DFT results

CdMg3S2Te2 in Pm by HSE06 → calculated E_g 1.85 eV
copper aluminum dioxide in C2/m by PBEsol+U → calculated E_g 2.10 eV
Ni₉FeSn₂ in Immm by LDA → calculated E_g 0.00 eV
ordered Mg₀.₇₅Zn₀.₂₅Se in I4̄2m by DSH → calculated E_g 4.06 eV
V₅Ru in Cmmm, (100) biaxial strain, ε_∥ = +1.5%, ε_⊥ = 0 by r²SCAN → calculated E_g 0.00 eV
Pt3TeS4Se in R3 by r2SCAN+D3(BJ) → calculated E_g 0.26 eV
ordered In₀.₂₅Al₀.₇₅N in P3m1 by HSE03 → calculated E_g 2.35 eV
Ti₃NbNi₂ in P4/mmm by PBEsol+SOC → calculated E_g 0.00 eV
CsRbHCl in R3m, +1.6% biaxial strain in the (0001) plane by HSE06 → calculated E_g 4.22 eV
CrCdAlF₆ in P312 by TASK → calculated E_g 1.80 eV
Mg₅ZnS₂Se₂Te₂ in P1 by HSE06 → calculated E_g 2.59 eV
AgGaSn₂ in P4/mmm by HSEsol → calculated E_g 0.00 eV
Heusler AuAgZn₂, lattice parameters set to ScAgZn₂ values by HSEsol+SOC → calculated E_g 0.00 eV
MgRh₅ in R32, at a pressure of 3 GPa by SCAN+rVV10 → calculated E_g 0.00 eV
K₂Ag₂ThS₄ in C2/m by HSEsol → calculated E_g 2.31 eV
Cu₂GaAlO₄ in P3̄m1, at a pressure of 8 GPa by HSE06 → calculated E_g 3.08 eV; vs measured: CuAl0.5Ga0.5O2 (alloy, R-3m) at ambient pressure: band gap = 2.84 eV (optical absorption)